[OFR2] Co1 Ni1 Ru1 W1 in Pmmm, +3% biaxial strain in the (001) plane: magnetic moment per atom = 0.23 μB per atom
[LDA+U] F6 Ni1 Sn1 in R-3, at 5 GPa: magnetic moment per atom = 0.25 μB per atom
[hybrid DFT (HSE06)] Al1 Co2 Fe1 in Fm-3m, +1.5% uniaxial strain along [111]: magnetic moment per atom = 1.31 μB per atom; vs lab value: unstrained Al1 Co2 Fe1 (Fm-3m): saturation moment per atom = 1.35 μB (polycrystal, 4.2 K, SQUID magnetometry)
[PBEsol+SOC] 1T-vanadium disulfide in P-3m1, +1.12% shear strain between [11-20] and [0001]: magnetic moment per atom = 0.18 μB per atom
[DFT (PBEsol)] F6 Fe1 Ti1 in P-1 (remark: not the ground state): magnetic moment per atom = 0.00 μB per atom
[MS1] B1 Cu1 Hg1 O4 Zn1 in I-4: magnetic moment per atom = 0.02 μB per atom
[hybrid DFT (HSE06)] FeAg2Cu in P4/mmm: magnetic moment per atom = 0.83 μB per atom
[DFT (r2SCAN)] FeB-type MnB in Pnma: magnetic moment per atom = 1.04 μB per atom; vs lab value: saturation moment per atom = 0.97 μB (0 K)
[DFT (PBEsol)] Cu1 Ga1 Mn1 in P63/mmc, +2.4% biaxial strain in the (11-20) plane, other dimensions held: magnetic moment per atom = 0.99 μB per atom
[DFT (PBEsol)] Fe1 Sb1 Zn1 in P4/nmm, on the lattice of CuFeSb: magnetic moment per atom = 0.15 μB per atom
[DFT (PBEsol)] Fe1 Pd1 Zr4 in P4/mmm: magnetic moment per atom = 0.07 μB per atom
[optB88-vdW] O2 Pb1 V1 in R-3m, +2% uniaxial strain along [11-20]: magnetic moment per atom = 0.45 μB per atom
[DFT (PBEsol)] Cr1 Hf2 N3 in Immm, +1.5% biaxial strain in the (001) plane, other dimensions held: magnetic moment per atom = 0.38 μB per atom
[TASK] Ga1 In1 Mn1 Te4 in I-4, on the lattice of MgInGaTe4: magnetic moment per atom = 0.71 μB per atom
[AM05] Mo3 N4 Ru3 in P4mm: magnetic moment per atom = 0.04 μB per atom
[DFT (r2SCAN)] Co2 Sb2 V1 W1 in P-4m2: magnetic moment per atom = 0.50 μB per atom
[hybrid DFT (HSE06)] Se1 Te3 Ti1 V1 in P3m1: magnetic moment per atom = 0.18 μB per atom
[r²SCAN+rVV10] Mg1 Mn2 O3 in Immm (remark: not the ground state): magnetic moment per atom = 1.67 μB per atom
[optB88-vdW] F6 Li2 Mo1 Na1 in R-3, -1.5% uniaxial strain along [0001]: magnetic moment per atom = 0.30 μB per atom
[DFT (r2SCAN)] wolframite-type nickel molybdate, +2.4% uniaxial strain along [100] (remark: not the ground state): magnetic moment per atom = 0.33 μB per atom
[DFT (PBEsol)] Co3 Fe3 Si3 Ta2 Ti1 in Imm2: magnetic moment per atom = 0.42 μB per atom
[PBEsol+SOC] Fe2 Gd1 Si2 in I4/mmm: magnetic moment per atom = 1.39 μB per atom
[DFT (r2SCAN)] Mn2CoGa in F-43m, +2.4% biaxial strain in the (001) plane: magnetic moment per atom = 2.00 μB per atom; vs lab value: Mn2CoGa (F-43m): net moment = 0.512 μB/atom (at 2 K, by magnetometry, on a single crystal)
[rev-vdW-DF2] Al4 Co4 Ta1 Ti1 in Cmmm: magnetic moment per atom = 0.53 μB per atom
[hybrid DFT (HSE06)] Fe2 S4 Sr1 in I4/m, on the lattice of BaFe2S4: magnetic moment per atom = 0.00 μB per atom
[revTPSS] Cu1 Hf1 Sc1 in P4/nmm, on the lattice of HfTiCu: magnetic moment per atom = 0.21 μB per atom
[hybrid DFT (HSE06)] As2 Fe3 Ni3 Sb1 in P-62m (remark: not the ground state): magnetic moment per atom = 1.00 μB per atom
[DFT-LDA] Ag1 Co2 Hf8 Mg1 in I4/mmm: magnetic moment per atom = 0.03 μB per atom
[hybrid DFT (HSE06)] CsCl-type TiCo, +6.75% shear strain between [001] and [110]: magnetic moment per atom = 0.46 μB per atom
[PBEsol+SOC] Gd1 Ir3 Pt2 in P6/mmm: magnetic moment per atom = 1.14 μB per atom
[AM05] rhombohedral lanthanum ferrite, +2.4% biaxial strain in the (0001) plane, other dimensions held: magnetic moment per atom = 0.79 μB per atom; vs lab value: unstrained LaFeO3 (orthorhombic perovskite, Pnma): saturation moment per atom = 0.0088 μB (single crystal, in a saturating field, weak ferromagnetic moment of canted antiferromagnet, bulk)
[r²SCAN-L] Au2 Mg1 Si2 Ti1 in P-6m2: magnetic moment per atom = 0.04 μB per atom